First-principles data

Formula	Symmetry	Case	Method	CBM depth below vacuum [eV]	experimental value
beta-Si3N4	P63/m	(0001) surface, 5.9 Å film	GGA-PBE	3.88	Si3N4 (amorphous): electron affinity 2.1 eV
Sc2AlN3 (10-10) surface	No. 164	5.4 Å film	LDA	3.56	-
α-gallium nitride (10-10) surface	-	13.9 Å film	r²SCAN	4.02	electron affinity 4.06 eV ((10-10) face, scanning tunnelling spectroscopy in vacuum)
ordered Mg0.5Zn0.5O (11-20) surface	No. 156	4.9 Å film	PBE+D3	3.38	-
LuScNi2Sb2	R3m	(11-20) surface, 4.3 Å film	r²SCAN	3.30	-
zinc oxide	-	film with its surfaces parallel to the (10-10) planes, about 14 Å thick, with Cd for the outermost Zn	r²SCAN	4.31	-
α-bismuth telluride	-	two-dimensional structure, 2 layers	HSE06@PBE	4.28	Bi2Te3 (R-3m): electron affinity 5.2 eV
ordered Mg0.5Cd0.5Te (11-20) surface	No. 156	4.6 Å film	PBE+D4	3.14	-